Calculated properties

Within HSE06, Ba₂IrNiO₆ (Fm-3m) is found to have a net magnetic moment μ of 0.50 μB/atom.
Within r²SCAN+D3(BJ), S₆TiVZr (Cm) (using the ZrTiVSe₆ cell parameters) is found to have a net magnetic moment μ of 0.11 μB/atom.
CoCu₃Mg₂O₆ (Pm) (↑↑↓ spin order) was studied in LDA, where its net magnetic moment μ equals 0.01 μB/atom.
O₇Ru₂Sr₃ (I4/mmm) (-0.8% biaxial strain parallel to (001)) was studied in PBEsol, where its net magnetic moment μ equals 0.17 μB/atom.
MnAl2 (P4/mmm) (spins 120° spiral) was studied in LDA, where its net magnetic moment μ equals 0.00 μB/atom.
Within HSE06, Co3PdPt2 (Amm2) (spins ferromagnetic) is found to have a net magnetic moment μ of 1.25 μB/atom.
Within r²SCAN+D3(BJ), SSe₅Sn₂V (P3m1) is found to have a net magnetic moment μ of 0.11 μB/atom.
Within PBEsol, Mn₃Ni₇PdPt (Pmmm) (pressurized to 3 GPa) is found to have a net magnetic moment μ of 1.18 μB/atom.
Fe3Se3S (R-3m) was studied in PBEsol (remark: doubtful), where its net magnetic moment μ equals 0.03 μB/atom.
Within HSE06, C₈CrTa₄WZr₂ (P-1) (-3% biaxial strain parallel to (001)) is found to have a net magnetic moment μ of 0.14 μB/atom.
Within PBEsol+SOC, Al₂Pd₅U (I4/mmm) (+2.25% (110) biaxial strain, out-of-plane dimension fixed) is found to have a net magnetic moment μ of 0.22 μB/atom.
Within PBEsol, LaO₆RuSr₂ (P-1) is found to have a net magnetic moment μ of 0.30 μB/atom.
Within r²SCAN+rVV10, Cd₂NiC₁₀N₄O₈H₁₄Cl₄ (P-1) is found to have a net magnetic moment μ of 0.05 μB/atom.
CdMnTe₂ (Cm) (+1% biaxial strain parallel to (001)) was studied in LDA, where its net magnetic moment μ equals 0.00 μB/atom.
Within LDA, MoO₆TiZr (Cm) (using the HfZrMoO₆ cell parameters) is found to have a net magnetic moment μ of 0.22 μB/atom.
Co2CuIn (P4/mmm) was studied in MGGAC, where its net magnetic moment μ equals 0.85 μB/atom.
Within PBEsol+U, Br₄CdV (C2/m) (ferromagnetic alignment) is found to have a net magnetic moment μ of 0.50 μB/atom.
AlAuNd (P-62m) (using the NdCuAl cell parameters) was studied in LDA+U+SOC, where its net magnetic moment μ equals 1.20 μB/atom.
Within WC, EuSe₂ (P4/nmm) (using the LaSe₂ cell parameters) is found to have a net magnetic moment μ of 2.11 μB/atom. In experiments on unstrained EuSe2 (tetragonal, I4/mcm), the saturation moment per atom is 2.333 μB (single crystal, in a saturating field, 2 K, isothermal magnetisation).
Al₅Mn₄Ni (P4/mmm) was studied in TASK, where its net magnetic moment μ equals 1.26 μB/atom. As measured, Ni0.2Mn0.8Al (alloy, Pm-3m) has a saturation moment per atom of 0.62 μB (4 K, vibrating sample magnetometry).
Within LDA, Co2Pt (Cmcm) (-2.4% uniaxial strain along [100]) is found to have a net magnetic moment μ of 1.25 μB/atom.
F₄MnZn (Pnc2) was studied in r2SCAN (remark: not the ground state), where its net magnetic moment μ equals 0.83 μB/atom.
MnTe₂ (Pnnm) was studied in PBEsol, where its net magnetic moment μ equals 0.00 μB/atom.
Within HSE06, Mn6SiGeC2 (I-42m) (+1% biaxial strain in the (001) plane) (remark: doubtful: it relaxed to a cell whose proportions differ from the given one's by over 8%) is found to have a net magnetic moment μ of 2.39 μB/atom.
NiAlSn (F-43m) (on the lattice of NiAlGe) was studied in r2SCAN, where its net magnetic moment μ equals 0.00 μB/atom.
Within HISS, L12 InNi₃ (sheared by +3.6% between the [110] and [001] axes) is found to have a net magnetic moment μ of 0.61 μB/atom.
Within r²SCAN+D4, C12H10CuN12 (P-1) (-1.5% biaxial strain in the (001) plane) is found to have a net magnetic moment μ of 0.03 μB/atom.
LiMnN (Pmn21) (on the lattice of LiFeN) was studied in PBEsol, where its net magnetic moment μ equals 0.29 μB/atom.
Within BEEF-vdW, F₂Mn₂OSe₂Sr₂ (I4/mmm) (ferromagnetic order) is found to have a net magnetic moment μ of 1.02 μB/atom.
Within HSE06, Cr₂NbO₈V (P2/m) (using the Ti₂NbVO₈ cell parameters) is found to have a net magnetic moment μ of 0.50 μB/atom.
Within PBEsol, Ba₂CaRuSe₆ (I4/m) is found to have a net magnetic moment μ of 0.02 μB/atom.
Within PBEsol, In₃Mn₂Ni (P4/mmm) is found to have a net magnetic moment μ of 1.01 μB/atom.